DFT results

[optB88-vdW] Lu2In3N5 (Immm), (001) surface, 8.3 Å film: workfunction = 4.77 eV
[LDA] InGaNAs, thin film exposing the (11-20) face, about 7 Å thick (on the ordered crystal's own axes), with P for the outermost As: electron affinity (EA) = 4.64 eV
[SevenNet-0 (machine-learned potential)] ZrO2 (Pca21), (100) surface, 10.6 Å film: surface energy γ = 1.02 J/m² [experimental value: ZrO2 (monoclinic, P21/c): mean surface energy 2.9 J/m² (surface enthalpy, hydrated surface, averaged over facets, calorimetry on nanoparticles)]
[PBE+D3(BJ)] stishovite (SiO2) (P42/mnm), (001) surface, 4.0 Å film: electron affinity (EA) = 4.97 eV [experimental value: SiO2 (amorphous): electron affinity 0.9 eV (298 K)]
[PBEsol] delta-CsPbI3 (010) (Pnma, #62), 4.8 Å film: theoretical Eg = 3.12 eV
[LDA] Sc4Co7Ge6 (Im-3m, #229), germanium-site silicon, 16.7% Si: density of states N(E) averaged over approximately EF ± 0.4 eV = 0.587 states/eV per atom
[r2SCAN] In2AlAs2Sb (010) (Imm2, #44), 6.4 Å film: surface energy γ = 0.64 J/m²
[HSE06] InGaSeTe (P3m1, #156), neutral selenium-on-tellurium antisite (next to 3 Ga), 32-atom cell: theoretical widest gap in the density of states around EF = 0.790 eV, theoretical energy gap between occupied and unoccupied states = 0.790 eV
[MACE-MPA-0+D3(BJ) (machine-learned potential)] GeSi3O8 (Pmmm), neutral Si vacancy (site 2 of 3), 36-atom cell, from the pure elements: formation energy E_f = 13.94 eV
[vdW-DF] α-SnO (P4/nmm), neutral Sn vacancy, under -0.75% of biaxial strain in the (001) plane, 32-atom cell: density of states N(E) averaged over approximately EF ± 0.4 eV = 0.118 states/eV per atom
[LDA] black As, ultrathin sheet, 3 layers: workfunction = 4.55 eV [experimental value: As (R-3m): work function 3.75 eV (flagged relatively uncertain, photoemission)]
[MACE-MPA-0 (machine-learned potential)] Na2Li4InSb (R-3m, #166) (remark: without LO-TO splitting): highest phonon wavenumber at q = 0 (without LO–TO splitting) = 279 cm-1
[PBEsol] ordered PbS0.8Se0.2 (11-20) (R-3m, #166), 8.4 Å film: electron affinity (EA) = 3.43 eV
[EAM (force field)] 4H hexagonal Ag (0001), 16.5 Å film: surface energy γ = 0.62 J/m² [experimental value: Ag (Fm-3m): mean surface energy 1.1 J/m²]
[r2SCAN] tetragonal Fe2As (100) (P4/nmm, #129), 5.5 Å film (remark: doubtful: it includes the strain energy of another functional's geometry): surface energy γ = 1.18 J/m²
[PBEsol] TaNbVN3 (P3, #143), neutral vanadium-on-tantalum antisite, 36-atom cell: mean outward NN displacement Δr around the defect = -0.043 Å, largest displacement magnitude among host-lattice atoms = 0.047 Å
[SevenNet-0+D3(BJ) (machine-learned potential)] In2SeS (R3m): V/N = 27.7 A^3/atom
[MACE-MPA-0 (machine-learned potential)] Ni4AuCuSn2 (R-3m), neutral Au vacancy, 32-atom cell, from the pure elements: formation energy E_f = 0.77 eV
[PET-MAD-S 1.6 (machine-learned potential)] C14 Be2V (P63/mmc), (10-10) surface, 3.8 Å film: surface energy γ = 2.93 J/m²
[PBE] Pb2SnSe2Te (Imm2, #44) (remark: doubtful: it includes the strain energy of another functional's geometry): formation energy from the elements = -0.45 eV/atom
[PBEsol] LiGa3 (Pm-3m, #221): density of states N(E) averaged over approximately EF ± 0.4 eV = 0.308 states/eV per atom
[r2SCAN] rock-salt SnSe (Fm-3m), (001) surface, 12.1 Å film (remark: doubtful: it includes the strain energy of another functional's geometry): surface energy γ = 0.11 J/m²
[MACE-MPA-0 (machine-learned potential)] ordered Zr0.5Ti0.5O2 (P2_1/m, #11): V/N = 11.4 A^3/atom
[r2SCAN] Cs3TaO8 (I-42m, #121), oxygen-site nitrogen (site 1 of 2), 1 in 16: cell length a = 7.463 Å, lattice parameter c = 8.314 Å, average distance from the impurity site to its closest neighbour = 1.380 Å, relative change in volume per atom = 0.819 %
[HSEsol] ScCuS2 (11-20) (P3m1, #156), 5.6 Å film: theoretical min. direct gap = 2.121 eV [experimental value: bulk ScCuS2 (P3m1): smallest direct gap 2.3 eV (optical absorption)]
[r2SCAN] Fe5PtNi4 (110) (Pmmm, #47), 6.3 Å film: net magnetic moment μ = 1.82 μ_B/atom
[LDA] TiNbO4 (Imm2, #44): theoretical Eg = 0.00 eV
[PBE] rutile TiO2 (100), 13.9 Å film: ionization energy = 7.58 eV [experimental value: TiO2 (P42/mnm): ionisation energy 7.36 eV (single crystal, (001) face, photoelectron spectroscopy)]
[LDA] ZrGe (Pnma): V/N = 17.9 A^3/atom
[MACE-MPA-0 (machine-learned potential)] Li4AlGa3O8 (C2, #5): polycrystalline transverse sound velocity = 3.596 km s⁻¹, Debye temperature from elastic constants = 527.9 K
[PBE+D4] Sb2Se2Te (R-3m), sheet, 3 layers: electron affinity (EA) = 4.67 eV
[WC] CaBe2CS (P3m1), (11-20) surface, 6.9 Å film: electron affinity (EA) = 1.36 eV